Simulation summary

| formula | space group | functional | remark | magnetic moment [μB per atom] | measured |
|---|---|---|---|---|---|
| Ga2Ru | Fddd, #70 | r²SCAN+rVV10 | - | 0.00 | - |
| Zr2Ta3Ge4 | P21/c | r²SCAN+rVV10 | - | 0.00 | - |
| Sn2Cu2Nd | C2/m, #12 | r²SCAN+rVV10 | 4f moments left out | 0.00 | - |
| Ca5Sb2Te2 | Cmce | r²SCAN+rVV10 | - | 0.00 | - |
| MnZnF6 | R-3, #148 | r²SCAN+U | - | 0.38 | saturation moment per atom = 0.359 μB (LiSbF6 type, 4.2 K, magnetization vs 1/H) |
| AlGaFe | P4/nmm, #129 | r2SCAN meta-GGA | - | 0.00 | - |
| VTi2O4 | P-1, #2 | r²SCAN+U | the magnetic order is undecided | 0.71 | - |
| KCaCO3F | P-6m2, #187 | r2SCAN meta-GGA | - | 0.00 | - |
| AlIn3As4 | P-43m, #215 | HSE06+D3 | - | 0.00 | - |
| K16Na16PbO3(TeO3)15 | P3 | r2SCAN meta-GGA | - | 0.00 | - |
| Sc2Ir12Ge7 | P-6 | r2SCAN meta-GGA | - | 0.00 | - |
| NpH3CPO5 | P-1, #2 | r²SCAN+rVV10 | - | 0.00 | - |
| SnZrMg2 | P4/mmm, #123 | r2SCAN meta-GGA | - | 0.00 | - |
| LiAg7(P2O7)4 | C2 | r2SCAN meta-GGA | - | 0.00 | - |
| SmMn6Sn6 | P6/mmm | r2SCAN meta-GGA | 4f moments left out; the magnetic order is undecided | 1.63 | SmMn6Sn6 (Immm): saturation moment per atom = 1 μB (2 K, magnetization isotherms) |
| Ni3Te2 | P2_1/m, #11 | r2SCAN meta-GGA | - | 0.00 | - |
| Cu2BaGeSe4 | P3_121, #152 | r2SCAN meta-GGA | - | 0.00 | - |
| Rh3CaSi2 | Imma, #74 | r2SCAN meta-GGA | - | 0.00 | - |
| Gd2Te3 | P-4m2, #115 | r2SCAN meta-GGA | - | 0.00 | - |
| BaCrF5 | P212121 | r²SCANh | - | 0.00 | - |
| In4NiLi | I4/mcm, #140 | r²SCAN+rVV10 | - | 0.00 | - |
| GaMn5 | Cmmm, #65 | r2SCAN meta-GGA | - | 0.00 | - |
| ZnIrNb | F-43m, #216 | r2SCAN meta-GGA | - | 0.36 | - |
| Hg2OBr2 | P-1 | HSE06 hybrid DFT | - | 0.00 | - |